{"formula": "CsRbPtCl4Br2", "sg": "I-4m2", "xc": "DFT-PBEsol", "lowest optical phonon at the zone centre (negative if imaginary) [cm⁻¹]": 35.24}
{"formula": "hcp ruthenium", "sg": "P6_3/mmc", "case": "biaxial ε∥ = +0.8%, (0001) plane", "xc": "GFN1-xTB (tight binding)", "volume [Å³ per atom]": 14.2, "experimental value": "unstrained Ru (P63/mmc): volume = 13.57 Å³/atom (diffraction)"}
{"formula": "orthorhombic In3Al2N2As3", "sg": "Imm2", "xc": "AM05", "calculated band gap [eV]": 0.00}
{"formula": "rhombohedral MgCrBr6", "sg": "R-3", "xc": "DFT-r2SCAN", "density of states within about 0.2 eV of the Fermi level [states/eV per atom]": 0.545, "spin polarisation near the Fermi level [%]": 84.56, "largest spin moment on one atom [μB]": 2.637}
{"formula": "orthorhombic Ca2PtAu", "sg": "Amm2", "case": "uniaxial [100] strain of +2.4%, laterally clamped", "xc": "DFT-r2SCAN", "lowest optical phonon at the zone centre (negative if imaginary) [cm⁻¹]": 65.62}
{"formula": "orthorhombic LaCu4In", "sg": "Cmmm", "xc": "DFT-r2SCAN", "density of states within about 0.2 eV of the Fermi level [states/eV per atom]": 0.498}
{"formula": "V2WNb2", "sg": "R-3m", "case": "on the lattice of V2WMn2", "xc": "DFT-PBEsol", "bulk modulus [GPa]": 442}
{"formula": "orthorhombic Co5NiAl6", "sg": "Cmmm", "xc": "DFT-r2SCAN", "density of states within about 0.4 eV of the Fermi level [states/eV per atom]": 0.540}
{"formula": "tetragonal Ni3Ga", "sg": "I4/mmm", "xc": "WC", "density of states within about 0.2 eV of the Fermi level [states/eV per atom]": 1.252, "mean Fermi velocity [10⁵ m/s]": 1.875}
{"formula": "tetragonal Rb2SBr4", "sg": "I4/mmm", "xc": "GW (G₀W₀@r2SCAN)", "calculated band gap [eV]": 4.36}
{"formula": "chalcopyrite magnesium silicon phosphide", "case": "uniaxial [100] strain of +1%", "xc": "DFT-HSE06", "calculated band gap [eV]": 1.96, "experimental value": "unstrained MgSiP2 (chalcopyrite, I-42d): band gap = 2.34 eV (UV-vis-NIR transmittance)"}
{"formula": "rhombohedral Ca3SO6", "sg": "R-3", "case": "keeping the Ca3SeO6 lattice", "xc": "DFT-r2SCAN", "mean distance to the nearest neighbour [Å]": 1.918, "mean distance from the S site to its 6 nearest neighbours [Å]": 1.707}